Sr2Ge4Te5S (C2/m, #12) was studied in r2SCAN meta-GGA, where its V/N equals 29.3 Å³ per atom.
Within r2SCAN meta-GGA, AlInF4 (C2/c, #15) is found to have a V/N of 13.4 Å³ per atom.
Within MACE-MPA-0 (machine-learned potential), Hf2NbIn (P4/mmm) is found to have a V/N of 21.1 Å³ per atom.
Within PBEsol+U, Zn6ZrO8 (Fm-3m, #225) is found to have a V/N of 10.7 Å³ per atom.
Experimentally, unstrained YInO3 (P63cm) has a volume of 13.86 Å³/atom (diffraction). orthorhombic YInO3 (under biaxial strain of +1.6% in the (010) plane) was studied in r2SCAN meta-GGA, where its V/N equals 13.1 Å³ per atom.
As measured, WCo3 (P63/mmc) has a volume of 11.69 Å³/atom (diffraction). WCo3 (I4/mmm) was studied in EAM (force field) (remark: doubtful: it relaxed to a cell whose proportions differ from the given one's by over 8%), where its V/N equals 12.2 Å³ per atom.
Within DFT (PBEsol), Co2HfGe2 (I4/mmm) is found to have a V/N of 14.0 Å³ per atom.
Within CHGNet 0.3.0 (machine-learned potential), LiGaSeS (I212121, #24) (under biaxial strain of -1.5% in the (001) plane) is found to have a V/N of 22.2 Å³ per atom.
Ba2AgO2Br (R-3m, #166) was studied in PET-OMAD-S (machine-learned potential), where its V/N equals 26.5 Å³ per atom.
Within r2SCAN meta-GGA, InGaTe2 (P4/mmm, #123) (at 1.5 GPa) is found to have a V/N of 27.1 Å³ per atom.
In experiments on unstrained NbSe2 (R3m), the volume is 21.62 Å³/atom (diffraction). Within GFN1-xTB (tight binding), 3R-NbSe2 (under biaxial strain of -0.5% in the (0001) plane) (remark: doubtful: it relaxed to a cell whose proportions differ from the given one's by over 8%) is found to have a V/N of 17.5 Å³ per atom.
Zr2RhNiCu2Al2 (P-4m2, #115) was studied in SG4, where its V/N equals 14.8 Å³ per atom.
Within GAM, Fe4Ir (I4/m, #87) (+3% [110] uniaxial strain) is found to have a V/N of 13.0 Å³ per atom.
SnPbSeTe (C2, #5) was studied in SCAN, where its V/N equals 31.4 Å³ per atom.
CaYCuZn (F-43m, #216) was studied in HSE06 hybrid DFT, where its V/N equals 22.9 Å³ per atom.
In3GaP3As (R3m, #160) was studied in r2SCAN meta-GGA, where its V/N equals 25.0 Å³ per atom.